r²SCAN gives Sr$_{2}$Au$_{3}$AlGe$_{4}$ (P-4m2, no. 115) a computed VBM–CBM gap of 0.0 eV. PBEsol+DMFT gives Ti$_{5}$MoSi$_{2}$ (P-4m2, no. 115) a maximum dynamically screened moment of a d shell in the paramagnetic state of 0.235 μ_B, a largest equal-time local magnetic moment of any d shell of 1.744 μ_B and a mass enhancement factor of 1.216. HSE06 gives dialuminium titanium pentaoxide (Pnnm, no. 58) an average volume per atom of 12 Å³/atom. PET-OMat-S (machine-learned potential) predicts that PuRh$_{3}$ (Pm-3m, no. 221) (+3% biaxial strain in the (110) plane, other dimensions held) has an energy difference ΔE with respect to the unstrained lattice of 34.19 meV/atom and a mean in-plane stress σ$_{∥}$ (positive = tensile) of 10.87 GPa. HSE06 gives Ti$_{5}$Ni$_{3}$ (Im-3m, no. 229) a computed VBM–CBM gap of 0.0 eV. PBEsol predicts that MnNi$_{7}$ (R-3m, no. 166) (on the lattice of MnPd7) has a bulk elastic modulus of 23 GPa. PBE0 predicts that SrPbHf$_{2}$O$_{6}$ (Pmma, no. 51) (Pmma order with 67% unlike pairs) has a computed VBM–CBM gap of 5.3 eV. SevenNet-0 (machine-learned potential) predicts that Ca$_{2}$RhAlO$_{6}$ (C2/m, no. 12) has a bulk elastic modulus of 160 GPa. PET-OMat-S (machine-learned potential) predicts that Hf$_{3}$MoC$_{2}$N$_{2}$ (R-3m, no. 166) has a G$_{Hill}$ of 151.9 GPa, a Young's modulus (Voigt–Reuss–Hill average) of 380.9 GPa, a C11 of 451.4 GPa, a C12 of 149.5 GPa, a C13 of 172.7 GPa and a C33 of 427.3 GPa. PBEsol predicts that Mn2SeTe (P3m1) (on the lattice of Cd2SeTe) has a G$_{Hill}$ of 13.94 GPa, a Young's modulus (Voigt–Reuss–Hill average) of 35.87 GPa, a C11 of 46.78 GPa, a C12 of 19.22 GPa, a C13 of 17.08 GPa and a C33 of 52.34 GPa. MACE-MPA-0+D3(BJ) (machine-learned potential) predicts that MgSnN$_{2}$O$_{8}$ (C2/m, no. 12) has an enthalpy of formation of -0.9 eV per atom. HSE06+D3 gives tetradecafluoropentacene (P2$_{1}$/c, no. 14) (-3% biaxial strain in the (010) plane) a longest F–X distance (X = first-shell neighbor) of 1.338 Å and a (010) out-of-plane strain of 5.339 %. v2-sregTM gives MgRh4CoGa2 (P4/mmm) (+3.6% shear strain between [001] and [110]) a density of states within about 0.2 eV of the Fermi energy of 0.704 states/eV per atom, a spin polarization ratio near the Fermi energy of -31.24 % and a largest atomic spin magnetic moment of 1.977 μ_B. PBEsol predicts that ZnRhTe (F-43m, no. 216) (-2.4% biaxial strain in the (110) plane) has a density of states within about 0.2 eV of the Fermi energy of 0.450 states/eV per atom, an average band velocity magnitude at E$_{F}$ of 6.197 10⁵ m/s, an energy difference ΔE with respect to the unstrained lattice of 9.364 meV/atom and a mean in-plane stress σ$_{∥}$ (positive = tensile) of -3.297 GPa. r2SCAN+D3(BJ) gives C$_{14}$H$_{18}$Br$_{2}$N$_{2}$Pd (P-1, no. 2) (remark: doubtful) a m$_{h}$* (harmonic average over directions) of 4.619 m_e. PET-MAD-S 1.6 (machine-learned potential) predicts that LiO2 (Pa-3) (at 5 GPa) has an average volume per atom of 8 Å³/atom. As measured, LiO2 (Fm-3m) at ambient pressure has a volume of 8.59 Å³/atom (diffraction). r2SCAN+D3(BJ)-ATM+SOC predicts that fcc Ar (Fm-3m) has a computed direct gap E$_{g}$,dir of 9.514 eV. In the lab, it shows a band gap of 14.16 eV (solid). r²SCAN gives Mg2SiGeO6 (C2/m) a computed VBM–CBM gap of 4.5 eV. optB88-vdW gives Cr2VWN4 (P3m1) (remark: doubtful: the average over energy may be far from the value at the Fermi level itself, and can even change the other way) a density of states within about 0.2 eV of the Fermi energy of 0.474 states/eV per atom. MS0 gives dinickel germanide (P4/nmm, no. 129) (+2% biaxial strain in the (001) plane, other dimensions held) (remark: doubtful: the average over energy may be far from the value at the Fermi level itself, and can even change the other way) a density of states within about 0.2 eV of the Fermi energy of 0.285 states/eV per atom. PBEsol predicts that RbBrI$_{6}$ (R-3m, no. 166) (remark: doubtful) has an optical reflectance for 589 nm light of 42.70 %, a refractive index at 589 nm of 3.765 and an extinction coefficient at 589 nm of 1.892. rigid-ion Morse (force field) gives lithium metaaluminate (R3m, no. 160) an average volume per atom of 10 Å³/atom. Measurements on LiAlO2 (P41212) find a volume of 10.43 Å³/atom (345 K, diffraction). rev-vdW-DF2 predicts that C2H6Br2SSe (P21/c) has a computed direct gap E$_{g}$,dir of 2.208 eV. optPBE-vdW predicts that LaAu$_{2}$AlO$_{4}$ (C2/m, no. 12) has an enthalpy of formation of -2.1 eV per atom. HISS predicts that Ti2Ni4ZnAl (P-3m1) has a density of states within about 0.2 eV of the Fermi energy of 0.586 states/eV per atom. PBEsol predicts that AlBN$_{2}$ (P-4m2, no. 115) (-3% biaxial strain in the (110) plane) (remark: without LO-TO splitting) has a highest-frequency Γ mode without LO–TO splitting of 1088 cm^-1. HLE17 gives K$_{2}$GeI$_{4}$ (I4/mmm, no. 139) a m$_{h}$* (harmonic average over directions) of 0.179 m_e. LDA gives HfNiSiAs (P4/nmm, no. 129) an average volume per atom of 15 Å³/atom. PBEsol gives Co$_{5}$Ni$_{7}$ (C2/m, no. 12) (remark: doubtful) a density of states within about 0.4 eV of the Fermi energy of 1.139 states/eV per atom. PET-MAD-S 1.6+D3(BJ) (machine-learned potential) gives β-indium(II) selenide (P6$_{3}$/mmc, no. 194) (+3.38% shear strain between [11-20] and [1-100]) an energy difference ΔE with respect to the unstrained lattice of 2.345 meV/atom and a tangential stress of 0.758 GPa. rVV10 gives C$_{6}$H$_{8}$I$_{4}$Hg$_{2}$N$_{2}$ (P-1, no. 2) (remark: doubtful) a m$_{h}$* (harmonic average over directions) of 1.915 m_e. PBEsol predicts that K$_{3}$Ag$_{2}$AuAs$_{2}$ (C2/m, no. 12) has an electron band mass of 0.22 m_e.